At the DFT-PBE level, Al2AsSb (R3m) shows an elastic constant C13 of 28.71 GPa, an elastic constant C33 of 115.0 GPa and an elastic constant C44 of 29.37 GPa. At the DFT-PBE level, SnAl2HfO6 (No. 123) shows an elastic constant C13 of 116.5 GPa, an elastic constant C33 of 316.6 GPa, an elastic constant C44 of 127.2 GPa, a Poisson's ratio (Hill average) of 0.248, a longitudinal speed of sound in a polycrystal of 6.977 km/s and a transverse speed of sound in a polycrystal of 4.039 km/s. At the DFT-PBEsol level, In2GaAlS6 (No. 187) shows an elastic constant C13 of 48.33 GPa, an elastic constant C33 of 152.5 GPa, an elastic constant C44 of 40.05 GPa, a Poisson's ratio (Hill average) of 0.338, a longitudinal speed of sound in a polycrystal of 5.428 km/s and a transverse speed of sound in a polycrystal of 2.685 km/s. At the DFT-PBEsol level, Al6PAs2Sb3 (No. 156) shows an elastic constant C13 of 34.03 GPa, an elastic constant C33 of 125.0 GPa, an elastic constant C44 of 29.10 GPa, a Poisson's ratio (Hill average) of 0.272, a Vickers hardness (empirical estimate) of 5.079 GPa and a longitudinal speed of sound in a polycrystal of 5.287 km/s. According to DFT-PBE, AlB2-type MgB2 (P6/mmm) has an elastic constant C13 of 39.35 GPa, an elastic constant C33 of 257.1 GPa, an elastic constant C44 of 68.15 GPa, a Poisson's ratio (Hill average) of 0.188, a longitudinal speed of sound in a polycrystal of 10.71 km/s and a transverse speed of sound in a polycrystal of 6.641 km/s. Experiment gives MgB2 (P6/mmm) a Poisson's ratio of 0.183 (ceramic, resonant ultrasound spectroscopy). At the PBE+D3(BJ) level, Zr2S3Se (No. 156) shows an elastic constant C13 of 9.39 GPa, an elastic constant C33 of 46.89 GPa and an elastic constant C44 of 13.01 GPa. At the DFT-PBE level, hcp Fe (No. 194) (remark: doubtful) shows an elastic constant C13 of 148.5 GPa, an elastic constant C33 of 599.2 GPa, an elastic constant C44 of 167.3 GPa, a Poisson's ratio (Hill average) of 0.241, a longitudinal speed of sound in a polycrystal of 7.647 km/s and a transverse speed of sound in a polycrystal of 4.468 km/s. Measurements on Fe (Im-3m) find a Poisson's ratio of 0.29 (polycrystal, 295 K), a longitudinal speed of sound of 5.85 km/s (293 K, isotropic solid) and a transverse speed of sound of 3240 m/s (293 K). At the DFT-r2SCAN level, AlB2-type YB2 shows an elastic constant C13 of 77.68 GPa, an elastic constant C33 of 357.9 GPa, an elastic constant C44 of 167.8 GPa, a Poisson's ratio (Hill average) of 0.142, a longitudinal speed of sound in a polycrystal of 8.648 km/s and a transverse speed of sound in a polycrystal of 5.585 km/s. At the DFT-PBEsol level, hexagonal TaB2 shows an elastic constant C13 of 210.0 GPa, an elastic constant C33 of 484.8 GPa, an elastic constant C44 of 227.3 GPa, a Poisson's ratio (Hill average) of 0.230, a longitudinal speed of sound in a polycrystal of 6.961 km/s and a transverse speed of sound in a polycrystal of 4.121 km/s. At the DFT-PBE level, TaWC2 (No. 123) shows an elastic constant C13 of 125.8 GPa, an elastic constant C33 of 747.1 GPa, an elastic constant C44 of 163.2 GPa, a Poisson's ratio (Hill average) of 0.253, a longitudinal speed of sound in a polycrystal of 6.440 km/s and a transverse speed of sound in a polycrystal of 3.701 km/s. According to PBE+D3(BJ), 1T-NbSe2 has an elastic constant C13 of 18.44 GPa, an elastic constant C33 of 64.90 GPa, an elastic constant C44 of 25.05 GPa and a Poisson's ratio (Hill average) of 0.205. According to DFT-PBEsol, Mg2GeSiO6 (No. 146) has an elastic constant C13 of 82.10 GPa, an elastic constant C33 of 317.9 GPa, an elastic constant C44 of 93.43 GPa, a Poisson's ratio (Hill average) of 0.254, a longitudinal speed of sound in a polycrystal of 8.784 km/s and a transverse speed of sound in a polycrystal of 5.048 km/s. At the DFT-PBE level, MgZn2S2Se (No. 156) shows an elastic constant C13 of 35.83 GPa, an elastic constant C33 of 109.7 GPa, an elastic constant C44 of 21.71 GPa, a Poisson's ratio (Hill average) of 0.313, a longitudinal speed of sound in a polycrystal of 5.053 km/s and a transverse speed of sound in a polycrystal of 2.636 km/s. According to DFT-PBE, wurtzite MgTe has an elastic constant C13 of 23.17 GPa, an elastic constant C33 of 55.99 GPa, an elastic constant C44 of 10.62 GPa, a Poisson's ratio (Hill average) of 0.342, a longitudinal speed of sound in a polycrystal of 3.704 km/s and a transverse speed of sound in a polycrystal of 1.815 km/s. At the DFT-r2SCAN level, Ca4PBiO (No. 107) shows an elastic constant C13 of 24.93 GPa, an elastic constant C33 of 94.08 GPa and an elastic constant C44 of 35.03 GPa. At the DFT-PBEsol level, BaAlPb (No. 187) shows an elastic constant C13 of 17.85 GPa, an elastic constant C33 of 49.28 GPa, an elastic constant C44 of 26.86 GPa, a Poisson's ratio (Hill average) of 0.221, a longitudinal speed of sound in a polycrystal of 3.263 km/s and a transverse speed of sound in a polycrystal of 1.952 km/s.